{"formula": "KAlTe₂", "sg": "P4₂/m", "case": "(001)-plane biaxial strain: +1.5%", "xc": "SOGGA", "atomic volume [Å^3/atom]": 47.0}
{"formula": "LaLuV₂O₈", "sg": "I4̄m2", "case": "(100)-plane biaxial strain: -1.6%", "xc": "DFT (PBEsol)", "atomic volume [Å^3/atom]": 13.5}
{"formula": "Cr₄Al₃", "sg": "I4/mmm", "case": "(001)-plane biaxial strain: +1.6%", "xc": "MACE-MPA-0 (machine-learned potential)", "atomic volume [Å^3/atom]": 13.2}
{"formula": "MnNi₅", "sg": "P6̄2m", "xc": "HSE06 hybrid DFT", "remark": "doubtful", "atomic volume [Å^3/atom]": 11.7}
{"formula": "Zn3In2Se6", "sg": "R3", "xc": "HSE06 hybrid DFT", "atomic volume [Å^3/atom]": 26.0}
{"formula": "CsCl-type LaIn", "sg": "Pm3̄m", "xc": "AM05", "atomic volume [Å^3/atom]": 29.6}
{"formula": "V₇Mo₂", "sg": "C2/m", "case": "under 2 GPa pressure", "xc": "r2SCAN meta-GGA", "atomic volume [Å^3/atom]": 13.7}
{"formula": "InGa₂AlP₂N₂", "sg": "P2", "case": "-2% [010] uniaxial strain", "xc": "PET-MAD-S 1.6 (machine-learned potential)", "atomic volume [Å^3/atom]": 16.3}
{"formula": "CrCu₅", "sg": "Cm", "xc": "HSE06 hybrid DFT", "atomic volume [Å^3/atom]": 12.7}
{"formula": "Ni₆Pd₂Sn₃Sb", "sg": "Pmm2", "case": "+0.5% [001] uniaxial strain", "xc": "r2SCAN+rVV10", "atomic volume [Å^3/atom]": 15.9}
{"formula": "NbW₃S₇Se", "sg": "P3m1", "xc": "GFN1-xTB (tight binding)", "remark": "doubtful: it relaxed to a cell whose proportions differ from the given one's by over 8%", "atomic volume [Å^3/atom]": 17.0}
{"formula": "NbSn₂", "sg": "Fddd", "xc": "DFT (PBEsol)", "atomic volume [Å^3/atom]": 21.9, "measured": "volume 22.19 Å³/atom (diffraction)"}